Computed values

According to DD-PBE0, zinc oxide (ZnO) (-3% (10-10) biaxial strain, out-of-plane dimension fixed) has a computed smallest direct gap of 3.112 eV. Experimentally, unstrained ZnO (P63mc) has a band gap of 3.2 eV (bulk).
According to r2SCANh, monoclinic K2PbBr4 (C2/m) has a computed smallest direct gap of 3.987 eV.
According to HSE06, scheelite-type yttrium orthovanadate (-3% (100) biaxial strain, out-of-plane dimension fixed) has a computed smallest direct gap of 4.411 eV. As measured, YVO4 (I41/amd) has an optical gap of 3.78 eV (at an unstated temperature, by optical absorption, on a single crystal).
At the HSE06 level, triclinic LuMoO4Br (P-1) (uniaxial [001] strain of +1.6%, laterally clamped) shows a computed smallest direct gap of 3.477 eV, an E_strain of 1.568 meV/atom and a uniaxial stress (tension positive) of 1.777 GPa.
At the DD-r2SCANH level, rhombohedral HfNb3S6 (R-3) shows a computed smallest direct gap of 1.098 eV.
According to LDA, cubic Sr2AuP (Fm-3m) has a computed smallest direct gap of 0.831 eV.
At the HSE06 level, chalcopyrite zinc silicon nitride (at 4.5 GPa) shows a computed smallest direct gap of 4.779 eV.
At the HSE06+D3(BJ) level, trigonal ordered Ga0.625Al0.375Te0.125Se0.875 (P3m1) ((0001)-plane biaxial strain: -1.5%) shows a computed smallest direct gap of 1.524 eV, an E_strain of 4.363 meV/atom and an average of the two in-plane principal stresses (tension taken as positive) of -1.968 GPa.